Calculated properties

crystal; space group; case; functional; volume [Å³ per atom]; observed
RbSnP; P3m1; -; PBEsol; 30.7; -
CrRh4; I4/m; -; rMS-RPBEl; 13.6; -
β-GaSe; -; -1% (10-10) biaxial strain; PET-OMat-S+D3(BJ) (machine-learned potential); 24.2; unstrained GaSe (P63/mmc): volume = 24.13 Å³/atom (diffraction)
FeGa; Pm-3m; -; HISS; 14.2; FeGa (R-3m): volume = 13.33 Å³/atom (diffraction)
ZrNbAl4; F-43m; -; r2SCAN; 16.6; -
IrSCl; P3m1; -; rVV10; 19.9; -
Rb3Ag3Sb2; R-3m; -; LDA; 30.8; -
VPt5; P4/mmm; -; HSE06; 14.7; -
NaNbO2; R3m; -; PET-OMat-S (machine-learned potential); 11.4; NaNbO2 (P63/mmc): volume = 11.01 Å³/atom (diffraction)
Sc2IrCo; Fm-3m; -; r2SCAN; 16.3; -
VMoSi2; Pmm2; -; LDA; 13.5; -
Sn4STe3; C2/m; -; r2SCAN; 30.2; -